First-principles data

compound, space group, case, functional, remark, result, observed
H₄SnP₂F₂, "C2/m, No. 12", -, rVV10, without LO-TO splitting, top zone-centre optical mode 2400 cm-1, -
Rb2AuH5, I4mm, "+3.6% biaxial strain in the (001) plane, other dimensions held", DFT-HSE06, -, calculated electronic band gap 2.63 eV, -
Rh2B3, P63/mmc, -, DFT-r2SCAN, -, electronic DOS in a window of about ±0.2 eV centered on the Fermi energy 0.408 states/eV per atom, -
Y₂OSeF₂, "R-3m, No. 166", -, DFT-r2SCAN, -, direction-averaged hole mass mh (harmonic mean) 0.712 m_e, -
LiSO₃F, "C2/m, No. 12", -0.75% biaxial strain in the (001) plane, CHGNet 0.3.0+D3(BJ) (machine-learned potential), -, atomic volume 12.1 A^3/atom, unstrained LiSO3F (C2/m): volume = 13.50 Å³/atom (diffraction)
Ru₅Ge, "P-3m1, No. 164", -, PET-OMat-S (machine-learned potential), doubtful: the cell is unstable against strain in DFT, elastic stiffness c11 318.9 GPa; elastic stiffness c12 311.7 GPa; elastic stiffness c13 142.3 GPa; elastic stiffness c33 442.9 GPa; elastic stiffness c44 42.07 GPa, -
LuScIn₂N₄, "P2/m, No. 10", -, DFT-r2SCAN, -, atomic volume 12.6 A^3/atom, -
RhNiAl₂, "P4/mmm, No. 123", -, SevenNet-l3i5 (machine-learned potential), -, elastic stiffness c44 59.74 GPa; Hill-averaged Poisson ratio 0.384; polycrystalline longitudinal sound velocity 5.867 km/s; aggregate shear-wave velocity VS 2.542 km/s; elastic Debye temperature θD 363.5 K, -